DFT results

Cd1 S1 Se1 Te2 Zn3 (space group Pmm2); MACE-MPA-0 (machine-learned potential); shear modulus (Hill average): 19.86 GPa; Young's modulus (Hill average): 52.38 GPa; highest zone-centre vibration of the computed cell: 251.1 cm⁻¹; energy of mixing from Cd4SSeTe2 and Zn4SSeTe2 in the Pmm2 structure: 4.921 meV/atom; Poisson's ratio (Hill average): 0.319; longitudinal speed of sound in a polycrystal: 3.818 km/s
Ni2 Pd1 Pt1 Si4 (space group Pm); DFT (PBEsol); lattice constant a: 5.347 Å; lattice constant b: 3.418 Å; lattice constant c: 5.800 Å; density: 8.320 g/cm³; mean distance to the nearest neighbour: 2.321 Å; β of the conventional cell: 90.05 °
Ru2PSb (space group Pmn21), (100) surface, 6.3 Å film; DFT (PBE); surface energy: 1.17 J/m2
wurtzite BN; CHGNet 0.3.0 (machine-learned potential); volume: 6.0 Å³/atom; vs experiment: BN (F-43m): volume = 5.91 Å³/atom (diffraction)
Pt1 S4 Sn1 (space group P2/m); DFT-LDA; volume: 19.1 Å³/atom
hcp Zn(10-10) surface, 6.9 Å thick film; DFT (PBE); work function: 4.21 eV; vs experiment: Zn (P63/mmc): work function = 4.27 eV (mean of literature values)
Pt1 S1 Se1 (space group C2/m), sheet, 2-layer-thick film; DFT-LDA; calculated band gap: 0.48 eV
Co1 Cu3(11-20) surface (space group R-3m), 6.2 Å thick film; DFT (PBEsol); density of states within about 0.2 eV of the Fermi level: 0.703 states/eV per atom; spin polarisation near the Fermi level: -53.74 %; largest spin moment on one atom: 1.778 μB
ordered Ge0.5Si0.5O2(110) surface (space group C2221), 15.0 Å thick film; DFT-LDA; ionization energy: 8.60 eV
Cd3 Se1 Te2 (space group P3m1); hybrid DFT (HSE06); calculated smallest direct gap: 1.294 eV
alpha-Al2S3 (space group P61), neutral sulfur-site vacancy (site 2 of 3), 30-atom simulation cell; DFT (PBE); mean outward shift of the defect site's first shell of neighbours: -0.082 Å; largest shift of a host atom: 0.655 Å
Cd1 Mg10 Pb1 (space group P-62m); DFT (PBEsol); bulk modulus: 40 GPa